DFT results

When CdSe0.6Te0.4 (hexagonal, P63mc) is measured, the band gap is 1.55 eV (film, optical absorption).
Q: What does SOGGA give for the (010) Cd5Se3Te2 surface (space group R3m) (8.8-Å-thick slab)?
A: The computed minimum direct band gap is 1.302 eV.

Q: What does v2-sregTM give for the (110) surface of La4PdAg3 (space group P4/mmm) (13.2 Å film) (remark: doubtful)?
A: The DOS near EF (about ±0.2 eV) is 1.084 states/eV per atom.

Q: What does MACE-MPA-0 (machine-learned potential) give for AgLiCs2BrCl3 (space group Pmm2) (remark: doubtful: the cell and its end members may not have kept one structure)?
A: The Cs2LiAgBr4–Cs2LiAgCl4 mixing energy (P4mm endmembers as reference) is 3.027 meV per atom.

Q: What does HSEsol give for the (010) surface plane of elemental selenium (Se) (space group Cmcm) (7.8-Å-thick slab) (remark: doubtful)?
A: The DOS near EF (about ±0.2 eV) is 0.379 states/eV per atom.

Task: estimate the LDA result for a platinum dopant on a manganese site in orthorhombic Al6Mn (sublattice concentration 1/6) (remark: doubtful: it includes the strain energy of another functional's geometry).
Answer: substitution energy E_sub -1.1 eV

Q: What does HSE06 give for the (100) CoTi4 surface (space group I4/m) (7.0-Å-thick slab) (remark: doubtful: it includes the strain energy of another functional's geometry)?
A: The surface energy σ is 2.2 J m-2.

Q: What does SevenNet-0 (machine-learned potential) give for HfZrAg2 (space group P4mm)?
A: The elastic tensor component C44 is 48.31 GPa and the Poisson's ratio (Voigt–Reuss–Hill average) is 0.369.

Q: What does r2SCAN give for Ni5RhCo5 (space group P1) (remark: doubtful)?
A: The magnetic moment is 1.3 μB/atom.

Task: estimate the PBEsol result for a neutral tellurium antisite on the sulfur site (site 3 of 6) in Zn3MgS3Te (space group P3m1) (48-atom cell, chemical potentials of the pure elements).
Answer: formation enthalpy 0.8 eV

Q: What does WC give for the (11-20) AlRu4Ta2Ti surface (space group R-3m) (10.9-Å-thick slab)?
A: The computed band gap is 0.0 eV.

Q: What does HSE06 give for the (100) CoSrSi surface (space group P4/nmm) (9.7-Å-thick slab)?
A: The DOS near EF (about ±0.2 eV) is 0.536 states/eV per atom.

Q: What does r2SCAN give for the (11-20) Bi2PtNi surface (space group P-3m1) (6.4-Å-thick slab) (remark: doubtful)?
A: The DOS near EF (about ±0.2 eV) is 0.612 states/eV per atom.